| Crystal | Space group | System | Method | Volume [Å³/atom] | lab value |
|---|---|---|---|---|---|
| BCo | P-6m2 | - | SCAN | 8.1 | BCo (Pnma): volume 7.86 Å³/atom (diffraction) |
| Ba₄Hf₃O₁₀ | I4/mmm | -3% uniaxial strain along [001] | PET-OMAD-S (machine-learned potential) | 14.9 | - |
| Ni3Ti-type Pt₃Ti | - | +1.5% biaxial strain in the (10-10) plane | r²SCAN | 15.4 | unstrained Pt3Ti (P-3m1): volume 14.61 Å³/atom (diffraction) |
| Cu5Au5Sn2 | P2 | at 10 GPa | HSEsol | 14.6 | - |